DFT results

r²SCAN gives C40 TiSi2 (P6222, no. 180) a density of states N(E) averaged over approximately E_F ± 0.2 eV of 0.379 states/eV per atom.
GGA-PBEsol gives silver carbide (AgC6) (P6/mmm, no. 191) (cell parameters taken from CuC6) a density of states N(E) averaged over approximately E_F ± 0.2 eV of 0.247 states/eV per atom.
WC predicts that WC-type NbN (+1% axial strain along [0001] at fixed cross-section) has a density of states N(E) averaged over approximately E_F ± 0.2 eV of 0.113 states/eV per atom.
r²SCAN gives strontium mercury silicide (SrHg2Si2) (I4/mmm, no. 139) a density of states N(E) averaged over approximately E_F ± 0.2 eV of 0.184 states/eV per atom.
rSCAN gives VHf2CN2 (Imm2, no. 44) (remark: not the ground state; doubtful) a density of states N(E) averaged over approximately E_F ± 0.2 eV of 0.481 states/eV per atom.
optB88-vdW gives hafnium molybdenum lead sulfide (HfMoPb2S4) (P-6m2, no. 187) (+3% axial strain in the [1-100] direction) a density of states N(E) averaged over approximately E_F ± 0.2 eV of 0.635 states/eV per atom, a strain energy of 6.681 meV atom⁻¹ and a uniaxial stress (+ tensile, − compressive) of 2.921 GPa.
GGA-PBE predicts that barium ruthenium tin oxide (Ba2RuSnO6) (Fm-3m, no. 225) has a density of states N(E) averaged over approximately E_F ± 0.2 eV of 0.448 states/eV per atom, a spin polarization ratio near the Fermi energy of -89.68 % and a highest spin moment of any atom of 1.549 μ_B.
GGA-PBEsol gives bcc Na a density of states N(E) averaged over approximately E_F ± 0.2 eV of 0.452 states/eV per atom, a Fermi-surface average of v_F of 10.89 10⁵ m/s, a G_H of 2.84 GPa, a polycrystalline Young's modulus (Hill) of 7.60 GPa, a second-order elastic constant C11 of 8.77 GPa and a second-order elastic constant C12 of 7.35 GPa. Experiment gives it a shear modulus of 2.53 GPa (bcc, 298 K), a Young's modulus of 6.8 GPa (bcc, 298 K), a C11 of 7.38 GPa (single crystal, 299 K, adiabatic) and a C12 of 6.22 GPa (bcc, single crystal).
GGA-PBEsol gives GeHgTe2 (R-3m) a density of states N(E) averaged over approximately E_F ± 0.2 eV of 0.386 states/eV per atom and a Fermi-surface average of v_F of 8.883 10⁵ m/s.
r²SCAN predicts that CoZn (P-6m2) (+2.25% biaxial strain in the (0001) plane) has a density of states N(E) averaged over approximately E_F ± 0.2 eV of 0.701 states/eV per atom, a Fermi-surface average of v_F of 4.036 10⁵ m/s, a spin polarization ratio near the Fermi energy of -63.30 % and a highest spin moment of any atom of 1.819 μ_B.
GGA-PBEsol predicts that a sheet of SnSSe (on the lattice of WSSe) has a density of states N(E) averaged over approximately E_F ± 0.2 eV of 0.603 states/eV per atom.
GGA-PBEsol gives B2 RuSc a density of states N(E) averaged over approximately E_F ± 0.2 eV of 0.902 states/eV per atom, a Fermi-surface average of v_F of 5.301 10⁵ m/s and a melting point of 1858 K. When it is measured, the melting point is 2033 K (thermal analysis and Pirani-Alterthum method).